Computed values

We ran DFT (PBEsol) on SrGaGeH (P3m1, trigonal) (+1.5% equibiaxial strain in (0001)) and found that its elastic constant C44 is 40.87 GPa, its energy relative to the unstrained cell is 3.746 meV/atom, its mean in-plane stress, positive in tension is 2.203 GPa, its Poisson's ratio (Hill average) is 0.164, its longitudinal speed of sound in a polycrystal is 4.434 km/s and its transverse speed of sound in a polycrystal is 2.812 km/s.
In the lab, LaAg (Pm-3m) shows a C44 of 20.9 GPa (270 K, elastic constant measurement) and a Debye temperature of 125 K (cubic, calorimetric). We ran DFT (PBEsol) on LaAg (Pm-3m, cubic) and found that its elastic constant C44 is 23.79 GPa, its Poisson's ratio (Hill average) is 0.389, its longitudinal speed of sound in a polycrystal is 3.130 km/s, its transverse speed of sound in a polycrystal is 1.334 km/s and its elastic Debye temperature is 150.8 K.
In the lab, PbNb2O6 (Amm2) shows a longitudinal speed of sound of 3300 m/s (poled piezoelectric ceramic). We ran PET-OMAD-S (machine-learned potential) on PbNb2O6 (P-31m, trigonal) and found that its elastic constant C44 is 34.94 GPa, its Poisson's ratio (Hill average) is 0.319, its longitudinal speed of sound in a polycrystal is 4.790 km/s, its transverse speed of sound in a polycrystal is 2.471 km/s and its elastic Debye temperature is 339.5 K.
Experimentally, InP (F-43m) at ambient pressure has a Poisson's ratio of 0.36 and a longitudinal speed of sound of 5.13 km/s. Experimentally, InP (cubic ZnS structure, F-43m) at ambient pressure has a C44 of 46 GPa. Experimentally, InP (zincblende, F-43m) at ambient pressure has a transverse speed of sound of 3.103 km/s (300 K, one of two shear modes) and a Debye temperature of 420 K (273 K, calorimetric). When ZB InP (at 4 gigapascals) is calculated with DFT (PBEsol), the elastic constant C44 is 43.62 GPa, the Poisson's ratio (Hill average) is 0.334, the longitudinal speed of sound in a polycrystal is 5.027 km/s, the transverse speed of sound in a polycrystal is 2.509 km/s and the elastic Debye temperature is 290.4 K.
When Heusler YAu2In (Fm-3m) is calculated with DFT (PBEsol), the elastic constant C44 is 39.52 GPa, the Poisson's ratio (Hill average) is 0.385, the longitudinal speed of sound in a polycrystal is 3.413 km/s, the transverse speed of sound in a polycrystal is 1.476 km/s and the elastic Debye temperature is 181.8 K.
When IrPdSi2 (P4/mmm, tetragonal) is calculated with PET-OMat-S (machine-learned potential), the elastic constant C44 is 6.42 GPa, the Poisson's ratio (Hill average) is 0.464, the longitudinal speed of sound in a polycrystal is 4.301 km/s, the transverse speed of sound in a polycrystal is 1.117 km/s and the elastic Debye temperature is 157.9 K.
We ran DFT (PBEsol) on rock-salt CsH and found that its elastic constant C44 is 5.41 GPa, its Poisson's ratio (Hill average) is 0.205, its longitudinal speed of sound in a polycrystal is 2.366 km/s, its transverse speed of sound in a polycrystal is 1.442 km/s and its elastic Debye temperature is 151.5 K.
As measured, ZnTe (F-43m) at ambient pressure has a Poisson's ratio of 0.3, a longitudinal speed of sound of 3.8 km/s (298 K) and a Debye temperature of 223 K. When wurtzite ZnTe (at 4.5 gigapascals) is calculated with PET-OMAD-S (machine-learned potential), the elastic constant C44 is 19.27 GPa, the Poisson's ratio (Hill average) is 0.350, the longitudinal speed of sound in a polycrystal is 4.050 km/s, the transverse speed of sound in a polycrystal is 1.946 km/s and the elastic Debye temperature is 220.0 K.
When rock-salt SrS (Fm-3m, cubic) is calculated with DFT (PBEsol), the elastic constant C44 is 26.08 GPa, the Poisson's ratio (Hill average) is 0.233, the longitudinal speed of sound in a polycrystal is 5.166 km/s, the transverse speed of sound in a polycrystal is 3.049 km/s and the elastic Debye temperature is 336.5 K.
When ZrTaNb2N4 (P-6m2, hexagonal) is calculated with PET-OMAD-S (machine-learned potential), the elastic constant C44 is 161.1 GPa, the Poisson's ratio (Hill average) is 0.265, the longitudinal speed of sound in a polycrystal is 7.018 km/s, the transverse speed of sound in a polycrystal is 3.966 km/s and the elastic Debye temperature is 595.3 K.
Experimentally, Ru (A3, P63/mmc) at ambient pressure has a Debye temperature of 580 K. Experimentally, Ru (P63/mmc) at ambient pressure has a transverse speed of sound of 3668 m/s (polycrystal, 293 K). Experimentally, Ru (hcp, P63/mmc) at ambient pressure has a C44 of 180.6 GPa, a Poisson's ratio of 0.25 (298 K, annealed) and a longitudinal speed of sound of 6530 m/s (293 K). We ran PET-OMAD-S (machine-learned potential) on hcp Ru (P63/mmc, hexagonal) (at 1.5 gigapascals) and found that its elastic constant C44 is 176.6 GPa, its Poisson's ratio (Hill average) is 0.255, its longitudinal speed of sound in a polycrystal is 6.834 km/s, its transverse speed of sound in a polycrystal is 3.921 km/s and its elastic Debye temperature is 548.0 K.
In experiments on HfN (Fm-3m), the C44 is 150 GPa (295 K, neutron scattering), the Poisson's ratio is 0.25 (cubic) and the Debye temperature is 421 K (B1, calorimetric, computed per mole of metal atoms only, low-temperature specific heat). When rock-salt HfN is calculated with DFT (PBE), the elastic constant C44 is 118.0 GPa, the Poisson's ratio (Hill average) is 0.262, the longitudinal speed of sound in a polycrystal is 5.968 km/s, the transverse speed of sound in a polycrystal is 3.387 km/s and the elastic Debye temperature is 492.3 K.
When TiAgAl2 (P-6m2, hexagonal) is calculated with PET-OMat-S (machine-learned potential), the elastic constant C44 is 70.03 GPa, the Poisson's ratio (Hill average) is 0.281, the longitudinal speed of sound in a polycrystal is 5.901 km/s, the transverse speed of sound in a polycrystal is 3.258 km/s and the elastic Debye temperature is 423.4 K.
When OsO2 (P42/mnm) is calculated with DFT (PBEsol), the elastic constant C44 is 103.3 GPa and the Poisson's ratio (Hill average) is 0.363.
When NaZnGe (P4/nmm, tetragonal) is calculated with DFT (PBEsol), the elastic constant C44 is 22.55 GPa, the Drude plasma energy (mean over directions) is 4.965 eV, the Drude plasma energy (in the basal plane) is 5.806 eV, the Drude plasma energy (along c) is 2.554 eV, the resistivity times mean free path, ρλ (mean over directions) is 16.81 10⁻¹⁶ Ω m² and the resistivity times mean free path, ρλ (in the basal plane) is 12.70 10⁻¹⁶ Ω m².
As measured, LiCoO2 (R-3m) at ambient pressure has a Poisson's ratio of 0.24 (pulse-echo ultrasound), a longitudinal speed of sound of 6.961 km/s (polycrystal, 95% dense, ultrasonic pulse-echo) and a transverse speed of sound of 4.088 km/s (polycrystal, 95% dense, ultrasonic pulse-echo). We ran DFT (PBEsol) on layered LiCoO2 (R-3m) (at 5 GPa) and found that its elastic constant C44 is 76.87 GPa, its Poisson's ratio (Hill average) is 0.265, its longitudinal speed of sound in a polycrystal is 7.755 km/s, its transverse speed of sound in a polycrystal is 4.388 km/s and its elastic Debye temperature is 737.1 K.